Computed values

Formula; Space group; System; Method; Remark; Result; measured
GaScAl₂N₄; I-4m2; -; DFT-PBEsol; -; m_e* 0.31 m_0; -
Au3NbS3Se; R3m; on the lattice of Ag3NbS3Se; DFT (LDA); -; m_e* 0.25 m_0; -
Sc₂AlCo₃; R-3m; -; SevenNet-l3i5 (machine-learned potential); -; "elastic constant C44 29.03 GPa; ν_VRH 0.368; polycrystalline longitudinal sound velocity 5.577 km/s; polycrystalline transverse sound velocity 2.549 km/s; Debye temperature derived from elastic moduli 352.1 K"; -
CuNiO₂; Pmmm; ε_[010] = +0.5%, uniaxial; DFT (r2SCAN); -; "longest Ni bond length in the first coordination shell 1.887 angstrom; mean strain normal to the load axis -0.112 %"; -
cubic ZnO₂; -; uniaxial strain ∥ [110]: +3%, transverse dimensions constant; HSE06+BSE; -; "binding energy of the first direct exciton 1.277 eV; energy of the lowest optically active exciton 3.144 eV; R at 589 nm 10.49 %; refractive index at a wavelength of 589 nm 1.958"; -
YCoGa₅; P4/mmm; biaxial ε_∥ = +0.75%, (001) plane; DFT (r2SCAN); -; V/N 17.1 A^3/atom; -
Pb₇Bi₂; P-31m; -; hybrid DFT (HSE06); doubtful: the k-mesh, or the interpolation on it, may be too coarse; mean density of states in a window of roughly ±0.2 eV centred on E_F 0.543 states/eV per atom; -
La2Ga2In2O; I4/mmm; -; MACE-MPA-0 (machine-learned potential); -; bulk modulus B 37 GPa; -
NpAl₃; Pm-3m; ε_[110] = +1.5%, uniaxial; hybrid DFT (HSE06); not the ground state; calculated electronic band gap 0.00 eV; -
ReWCr₁₀; P-1; biaxial ε_∥ = +2%, (001) plane; PET-OMat-S (machine-learned potential); -; "elastic strain energy 13.09 meV atom⁻¹; average in-plane stress (tensile positive) 8.289 GPa"; -
Ag2GeSTe2; Cmc21; +1.6% uniaxial strain along [100], other dimensions held; DFT (r2SCAN); -; "mean NN distance 2.482 angstrom; minimum first-shell coordination distance d_min of Ag 2.564 angstrom; longest Ag bond length in the first coordination shell 2.907 angstrom"; -
NbSTe; Cm; -; r²SCAN+rVV10; -; "ρ_calc 5.867 g/cm^3; mean NN distance 2.571 angstrom; a 27.29 angstrom; cell parameter along the b axis 3.507 angstrom; c-axis lattice parameter 6.076 angstrom; ∠(a, c) of the conventional cell 100.5 °"; -
Y₂CoRu₂; Immm; -; PBEsol+SOC; -; calculated electronic band gap 0.00 eV; -
Pd₃Ni₃Ag₂AuSn₆; R3; biaxial ε_∥ = +1%, (10-10) plane; hybrid DFT (HSE06); -; calculated electronic band gap 0.00 eV; -
Fe₇Co₂; P-3m1; -; PET-OMat-S (machine-learned potential); -; ΔH_f -0.03 eV atom⁻¹; -
NdSiO; C2/m; -; DFT-PBEsol; not the ground state; V/N 18.2 A^3/atom; -
Ba3Ga3Si2SbO14; P321; -; DFT-PBEsol; -; ΔH_f -2.56 eV atom⁻¹; -
Ba2HfOS3; Immm; +1% biaxial strain in the (001) plane, other dimensions held; SCAN0; -; calculated electronic band gap 3.55 eV; -
MnFe₅Co₂; I4/mmm; -; MEAM (force field); -; bulk modulus B 194 GPa; -
Ba₂BiO₃F; P4/nmm; -; SevenNet-l3i5 (machine-learned potential); without LO-TO splitting; highest phonon wavenumber at q = 0 (without LO–TO splitting) 514 cm^-1; -
Ni2CuIn2; P3m1; -; MACE-MPA-0 (machine-learned potential); -; lowest zone-center optical phonon frequency (negative if imaginary) 75.87 cm^-1; -
V3NiCo4Si4; Pm; -; DFT (r2SCAN); doubtful; "mean density of states in a window of roughly ±0.4 eV centred on E_F 0.640 states/eV per atom; spin polarisation near the Fermi level 8.88 %; largest atomic spin magnetic moment 1.338 μB"; -
Hf₆RhSn₂; P-62m; -; mTASK; -; mean density of states in a window of roughly ±0.2 eV centred on E_F 0.585 states/eV per atom; -
TaMn2AlB4; Pmmm; -; MACE-MPA-0 (machine-learned potential); -; ΔH_f -0.53 eV atom⁻¹; -
HgMg₂S₂Te; P3m1; ε_[0001] = -0.5%, uniaxial; DFT (LDA); -; "elastic strain energy 0.104 meV atom⁻¹; uniaxial stress (tension positive) -0.262 GPa"; -
PbCO₃; Pmmn; under 4 GPa pressure; DFT (LDA); -; V/N 11.0 A^3/atom; PbCO3 (Pnma) at ambient pressure: volume 13.54 Å³/atom (diffraction)
MgGeS₂; P4/mmm; -; hybrid DFT (HSE06); -; V/N 18.6 A^3/atom; -
monoclinic benzene (C6H6); P21/c; +3% biaxial strain in the (001) plane; HSE06+D3; -; V/N 9.8 A^3/atom; unstrained C6H6 (P21/c): volume 9.30 Å³/atom (298 K, diffraction)
C₂H₉N₅S₇; P-1; -; DFT (r2SCAN); doubtful; "average high-frequency dielectric constant 4.646; long-wavelength index of refraction (isotropic average) 2.155"; -
C18H10Se2; P21/c; -; rVV10; -; bulk modulus B 15 GPa; -
Ge₃ZrO₈; P-42m; -; M06-SX; -; calculated minimum vertical band gap 4.054 eV; -
LaIrPdSb2; P4/nmm; -; SevenNet-0 (machine-learned potential); -; bulk modulus B 116 GPa; -